HSE06 gives Ir₄RuW₅ (P4/mmm) a calculated bandgap of 0.00 eV.
HSE12 gives PSi (R3m) a calculated bandgap of 1.29 eV. Experimentally, PSi (Cmc21) has a band gap of 1.71 eV.
LAK gives BiMg₆NSb (F4̄3m) a calculated bandgap of 0.00 eV.
LDA predicts that Ruddlesden-Popper Cd₂Cl₇Rb₃ (001) (13.1 Å slab) has a calculated bandgap of 2.45 eV.
HISS predicts that AuSn (100) (Pnma) (4.3 Å slab) has a calculated bandgap of 0.00 eV. Measurements on bulk AuSn (B8_1, P63/mmc) find a band gap of 0 eV (a metal, no gap).
mBEEF gives ordered Sn₀.₅Ge₀.₅ (Cm) a calculated bandgap of 0.00 eV.
PBEsol gives Ag₂Cu₄Ni (Cm) a calculated bandgap of 0.00 eV.
sX-LDA predicts that Mg₂O₈Sb₂Sr (P3̄) has a calculated bandgap of 3.89 eV.
HSE06 predicts that CaGe₈Mg₃O₂₀ (Pm) has a calculated bandgap of 4.75 eV.
HSE06 gives the (11-20) surface of MnCo3 (P-6m2) (6.1 Å film) a calculated bandgap of 0.00 eV.
HISS predicts that Ag₅HfMg₄ (P4/mmm) has a calculated bandgap of 0.00 eV.
HSE03 predicts that Cl₃KMn (100) (P4/mbm) (3.4 Å slab) (remark: not the ground state) has a calculated bandgap of 3.44 eV.